At the PBEsol level, PbBaC₄N₄S₄ (C2) shows a ΔH_f of -0.17 eV per atom. At the r2SCANh level, ordered Ga₀.₆₂₅In₀.₃₇₅P (P3m1) shows a calculated band gap of 1.58 eV. According to PET-MAD-S 1.6+D3(BJ) (machine-learned potential), AlInSSe (Pm) has a volume of 25.5 Å3/atom. According to PET-MAD-S 1.6 (machine-learned potential), Rh₂RuCuHf₈ (I4/mmm) has a single-crystal elastic constant C44 of 70.45 GPa, a Hill-averaged Poisson ratio of 0.325, a speed of sound (longitudinal, polycrystalline) of 3.860 km/s, a transverse acoustic velocity v_T in polycrystalline form of 1.965 km/s and a Debye characteristic temperature from elastic data of 247.3 K. According to r2SCAN, Zn₃Hg₂MgTe₆ (P3m1) (-3.6% [0001] uniaxial strain) has a min. optical phonon freq. at Γ (imag. as negative) of 15.17 cm-1. According to TM, PtTiS₂Se₂ (P3m1) (-2% [11̄00] uniaxial strain) has a DOS within ~0.2 eV of E_F of 0.138 states/eV per atom. According to r2SCAN, Sn₂LiNaBr₆ (R3) has a bulk modulus B_0 of 9 GPa. According to EAM (force field), PtAgCu6 (P4/mmm) has a single-crystal elastic constant C44 of 48.91 GPa, a Hill-averaged Poisson ratio of 0.358, a speed of sound (longitudinal, polycrystalline) of 3.489 km/s, a transverse acoustic velocity v_T in polycrystalline form of 1.642 km/s and a Debye characteristic temperature from elastic data of 235.5 K. At the SCAN level, MoScN₃ (Ama2) shows a calculated band gap of 0.96 eV. At the HSE06 level, Co₂Mo₂W (I4mm) shows a volume of 13.8 Å3/atom. At the PBEsol level, Ge7S3Se4 (R3m) shows a volume of 20.8 Å3/atom. At the r2SCAN level, HfO₂ (P4₂/nmc) (biaxially strained by -1.2% in the (100) plane) shows a strain energy of 3.129 meV/atom and a mean in-plane stress σ_∥ (positive = tensile) of -3.869 GPa. According to HSE06, SrRh3Ga2 (P6/mmm) has a calculated band gap of 0.00 eV. At the PET-MAD-S 1.6 (machine-learned potential) level, RhCdTlBr₆ (P312) shows a min. optical phonon freq. at Γ (imag. as negative) of 17.87 cm-1. Experiment gives unstrained PdTe2 (P-3m1) a volume of 23.90 Å³/atom (113 K, diffraction). At the r2SCAN level, 1T-PdTe₂ (-0.75% [0001] uniaxial strain) shows a volume of 25.0 Å3/atom. At the PET-MAD-S 1.6 (machine-learned potential) level, Ga₆N₂P₂SbAs (P1) shows a ΔH_f of -0.28 eV per atom. At the PBEsol level, AgScO₂ (P6₃/mmc) (biaxially strained by -1% in the (0001) plane) shows a harmonic average of the effective mass of holes over crystal directions of 1.314 m0, a strain energy of 2.272 meV/atom and a mean in-plane stress σ_∥ (positive = tensile) of -2.443 GPa. At the r2SCAN level, Ag₃SO₄F (P4̄3m) (-1% [110] uniaxial strain) shows a min. optical phonon freq. at Γ (imag. as negative) of 26.74 cm-1. At the optB88-vdW level, TiWCoCu (Pmmm) (+2% uniaxial strain along [001]) shows a DOS within ~0.2 eV of E_F of 0.920 states/eV per atom and a Fermi-surface average of v_F of 3.706 10⁵ m/s. According to PBEsol, SrMg2TeO6 (R-3) (at 2.5 GPa) (remark: without LO-TO splitting) has a top zone-centre optical mode of 737 cm-1. At the r2SCAN+D3(BJ) level, ZnTe (F4̄3m) (strained +3% in shear between [110] and [001]) shows a strain energy of 2.756 meV/atom and a shearing stress of 1.063 GPa. According to HSE06, Ca3As2P (P-62m) (-1.5% uniaxial strain along [0001]) has a calculated minimum vertical band gap of 1.536 eV, a strain energy of 1.801 meV/atom and a σ (uniaxial, tension positive) of -1.516 GPa. At the HISS level, Rh₃AsP (I2₁2₁2₁) shows a calculated band gap of 0.00 eV. According to LDA, VSe (P6₃/mmc) (biaxially strained by -0.8% in the (0001) plane) (remark: not the ground state) has a net magnetic moment μ of 0.87 μB/atom. According to HSE06, Cu10InSn (C2/m) has a DOS within ~0.4 eV of E_F of 0.216 states/eV per atom. At the PBEsol level, ordered RuSi₀.₅Ge₁.₅ (P3m1) (remark: without LO-TO splitting) shows a top zone-centre optical mode of 312 cm-1. According to LDA, ordered Mg₀.₅Zn₀.₅I (P6₃/mmc) has a harmonic average of the effective mass of holes over crystal directions of 1.194 m0. According to SevenNet-0 (machine-learned potential), AgLi₂NaI₄ (I4̄2m) has a volume of 36.4 Å3/atom. According to r2SCAN, BaSrPtO3 (C2/m) has a ΔH_f of -2.23 eV per atom. According to r2SCAN, In₂Mg₆N (Fm3̄m) has a DOS within ~0.2 eV of E_F of 0.423 states/eV per atom. At the PET-OMAD-S (machine-learned potential) level, Ag3BiS4 (I-42m) (remark: without LO-TO splitting) shows a top zone-centre optical mode of 252 cm-1. At the PBEsol level, WTiC (P31m) shows an electron-phonon resistivity at 300 K of 60.9 μΩ-cm.